Crystal  Space group  Method  Result  lab value
rhombohedral Al$_{3}$VO$_{6}$  R3  GGA-PBE  ΔH$_{f}$ -2.7 eV/atom  -
cubic GeSiF$_{8}$  P$\bar{4}$3m  r²SCAN+D4  density ρ 2.78 g cm⁻³; energy relative to the most stable decomposition products 7 meV atom⁻¹  -
monoclinic RaBaFeTeO$_{6}$  C2/m  r²SCAN+U  calculated smallest direct gap 1.88 eV  -
orthorhombic Na$_{2}$BaSnS$_{4}$  Fddd  GGA-PBE  density ρ 3.27 g cm⁻³; energy relative to the most stable decomposition products -6 meV atom⁻¹; E$_{coh}$ per atom 3.62 eV/atom  Na2BaSnS4 (tetragonal, I-42d): density 3.498 g/cm³ (single crystal, calculated from X-ray cell)
trigonal Pd$_{2}$In$_{3}$  P$\bar{3}$m1  r²SCAN  ΔH$_{f}$ -0.6 eV/atom  formation enthalpy -276.2 kJ/mol, or -0.5726 eV/atom (powder, 320 K, liquid-tin solution calorimetry)
tetragonal MgIn$_{2}$S$_{4}$  I$\bar{4}$  r²SCAN  optical dielectric constant calculated with r2SCAN 4.84  -
monoclinic Na$_{3}$Fe$_{4}$S$_{6}$  Cm  r²SCAN  cell volume per atom 21 Å3/atom  -
orthorhombic TaCoB$_{3}$  Cmcm  GGA-PBE  ΔH$_{f}$ -0.6 eV/atom  -
cubic Rh$_{2}$CuIn  Fm$\bar{3}$m  r²SCAN  ΔH$_{f}$ -0.2 eV/atom  -
rhombohedral FeAlF$_{6}$  R$\bar{3}$  r²SCAN  largest atomic magnetic moment 4.07 μ_B; magnetization 0.00 T; FM stabilisation energy against the most favourable competing order -4 meV per magnetic atom  -
orthorhombic LaNiC$_{2}$  Cmcm  r²SCAN  cell volume per atom 14 Å3/atom  -
monoclinic AuSiAs  Cc  r²SCAN+rVV10  density ρ 8.21 g cm⁻³; E$_{coh}$ per atom 3.84 eV/atom; density of states at the Fermi level 0.088 per eV per atom  -